Calculated properties

AgO4I [I-42m, no. 121], (100) face, slab thickness = 5.2 Å; HSE06; calculated band gap 2.42 eV [lab value: bulk AgO4I (I41/a): optical gap = 1.69 eV (powder, direct, UV-vis diffuse reflectance)]
BiSbTe3 [R3m], sheet, 3 layers; PBE+D3(BJ); hole mass (harmonic mean over directions) 0.377 m_e
Al2PAs [R3m], (11-20) surface, 11.9 Å film; PBE; ionization potential 5.48 eV
AlCrMo [I4mm, no. 107]; PBE; density of states within about 0.2 eV of the Fermi level 0.881 states/eV per atom; mean Fermi velocity 2.797 10⁵ m/s
SnRbCsI6 [F-43m, no. 216]; LDA; highest zone-centre vibration of the computed cell 172.1 cm⁻¹
WMoHf2Li4O12 [C2, no. 5]; rSCAN (remark: doubtful: it includes the strain energy of another functional's geometry); energy of mixing from Li2HfMoO6 and Li2HfWO6 in the C2 structure -0.026 meV/atom
wurtzite ZnO [P63mc, no. 186], (10-10) face, slab thickness = 11.2 Å; PBEsol; electron affinity 4.98 eV [lab value: electron affinity = 4.6 eV ((10-10) face)]
anhydrite-type NaO4Cl, (001) face, slab thickness = 7.1 Å; PW91; ionization potential 7.39 eV
SnWO5 [Pmc21]; r2SCAN; lattice constant a 3.760 Å; lattice constant b 7.674 Å; lattice constant c 6.390 Å
WTiSi4 [F222, no. 22], (110) face, slab thickness = 4.0 Å; PBEsol; surface energy 2.18 J/m²
Bi2Te3 [R-3m, no. 166], free-standing 2D crystal, 1L; PBE+D3(BJ); cleavage energy 0.46 J/m²
NiPtFe2 [Pmmm, no. 47], (110) face, slab thickness = 6.4 Å; WC; net moment 1.69 μB per atom
rock-salt RbF [Fm-3m], (001) surface, 14.0 Å film; PBEsol; ionization potential 5.76 eV
Cd3Be2S4Te [I-4m2, no. 119], (100) face, slab thickness = 7.7 Å; r²SCAN+D3(BJ) (remark: doubtful: it includes the strain energy of another functional's geometry); surface energy 0.44 J/m²
Ga3As2Sb [Imm2, no. 44], (010) face, slab thickness = 18.5 Å; HSE06@PBE; ionization potential 4.86 eV
Bi2Sb2S3Te3 [Cm, no. 8], free-standing 2D crystal, 2-layer stack; PBE+D3(BJ); cleavage energy 0.41 J/m²
HfSSe [P2/m]; LDA; hole mass (harmonic mean over directions) 0.250 m_e
MnK6Se4 [P63mc, no. 186], neutral selenium vacancy (7-fold site), cell size N_atoms = 44; HSE06; calculated widest gap near the Fermi level 1.466 eV; net spin moment of the cell 20 μB; largest spin moment on one atom 4.439 μB
Pb2ZrTiO6 [Amm2], (010) surface, 16.0 Å film; r2SCAN (remark: doubtful: it includes the strain energy of another functional's geometry); surface energy 0.83 J/m²
2H-SnS2; r²SCAN+D3(BJ); lattice constant a 3.659 Å; lattice constant c 5.955 Å; density 4.397 g/cm³; mean distance to the nearest neighbour 2.569 Å; mean distance from Sn to its 6 nearest neighbours 2.569 Å [lab value: a = 3.65, c = 5.9 Å (1T layered), density = 4.5 g/cm³ (hexagonal)]
beta-Na3PS4, (001) face, slab thickness = 10.4 Å; PBE+D3(BJ); electron affinity 3.25 eV
Cr4AlCuS8 [I-4m2, no. 119], nickel-on-chromium substitution, site fraction 1/8; r2SCAN; net spin moment of the cell 22 μB; largest spin moment on one atom 2.774 μB
ZnMg2 [C2/c, no. 15]; PBE; density of states within about 0.2 eV of the Fermi level 0.312 states/eV per atom
LiNaSe [F-43m, no. 216], (110) face, slab thickness = 18.4 Å; PBEsol (remark: doubtful: the cells may differ in a second way, such as a distortion that only some of them made, so their differences needn't come from the stated change); calculated band gap 2.22 eV
orthorhombic ZnGeN2 [Pna21], (010) surface, 9.6 Å film; HSE06@PBE; ionization potential 6.97 eV
orthorhombic WTe2, free-standing 2D crystal, 2-layer stack; PBE; work function 3.66 eV [lab value: WTe2 (Pmn21): work function = 4.9 eV ((001) face, laser ARPES)]
WZrS3Se [P3m1, no. 156], rhenium-on-tungsten substitution, site fraction 1/4; MACE-MPA-0 (machine-learned potential) (remark: doubtful: it includes the strain energy of another functional's geometry); substitution energy 1.04 eV
TaZr3Si2Ge2 [Fmmm, no. 69]; r2SCAN; density of states within about 0.4 eV of the Fermi level 0.420 states/eV per atom
NiCo2Si6 [P-3m1, no. 164], neutral silicon vacancy (next to 4 Co), cell size N_atoms = 36; PBE; density of states within about 0.4 eV of the Fermi level 0.310 states/eV per atom
Ga8TeSe7 [P3m1, no. 156], neutral gallium vacancy (site 7 of 8), 48-atom supercell, referenced to the pure elements; PBE+D3(BJ); defect formation energy 2.48 eV
ScSbSe2Te [R3m, no. 160], free-standing 2D crystal, 1L; PBE+D3(BJ) (remark: doubtful); electron affinity 4.97 eV
rock-salt CaS [Fm-3m, no. 225]; PET-OMAD-S (machine-learned potential); energy of formation -2.22 eV per atom [lab value: formation enthalpy = -480 kJ/mol (298 K)]